Simulation summary

Task: estimate the LDA result for HfTi₂O₆ [C222, no. 21].
Answer: calculated lowest direct band-gap energy E_dir 3.749 eV

Q: What does SCAN give for CaB2PtO6 [R-3] (+1.5% biaxial strain in the (10-10) plane, other dimensions held)?
A: The E(ε) − E(0) is 4.497 meV/atom and the mean biaxial stress (tension positive) is 4.550 GPa.

Task: estimate the Stillinger-Weber (force field) result for Cd₄SSeTe₂ [Pm, no. 6] ((001) in-plane biaxial strain of -1.5%) (remark: without LO-TO splitting).
Answer: highest phonon wavenumber at q = 0 (without LO–TO splitting) 343 cm⁻¹

Q: What does vdW-DF-cx give for BN [P-6m2]?
A: The volume per atom is 8.6 Å³/atom.
Experiment gives BN (F-43m) a volume of 5.91 Å³/atom (diffraction).

Q: What does PET-OMat-S (machine-learned potential) give for TaNbN₂ [P6̄m2, no. 187] (+1.5% strain applied along the [112̄0] axis)?
A: The E(ε) − E(0) is 3.951 meV/atom and the tension-positive uniaxial stress is 7.652 GPa.

Q: What does r²SCAN give for WPt₆Al₆ [Cm, no. 8] ((001) in-plane biaxial strain of -3%)?
A: The electronic density of states near the Fermi level (within about 0.4 eV) is 0.405 states/eV per atom.

Task: estimate the PBE+D3(BJ) result for CdZn₂Sb₂ [P4̄2m, no. 111].
Answer: calculated bandgap 0.00 eV

Q: What does WC give for PtNiGe [P3m1, no. 156]?
A: The electronic density of states near the Fermi level (within about 0.2 eV) is 0.470 states/eV per atom.